First-principles data

GLLB-SC run on SnS (space group Pnma, no. 62) finished: calculated bandgap energy = 1.1 eV [measured: band gap 1.1 eV (herzenbergite, indirect)]
DFT-PBEsol run on GaAl2PAs2 (space group P3m1, no. 156) finished: calculated bandgap energy = 1.2 eV
DFT (LDA) run on W2Se3Te (space group C2/m) finished: calculated bandgap energy = 0.7 eV
DFT (LDA) run on Bi2Te2Se (space group R-3m, no. 166), two-dimensional (2D) nanosheet, 3 layers finished: calculated bandgap energy = 0.4 eV [measured: bulk Bi2Te2Se (kawazulite, rhombohedral tetradymite-type, R-3m): band gap 0.3 eV (single crystal, 295 K, infrared reflectance with Kramers-Kronig analysis)]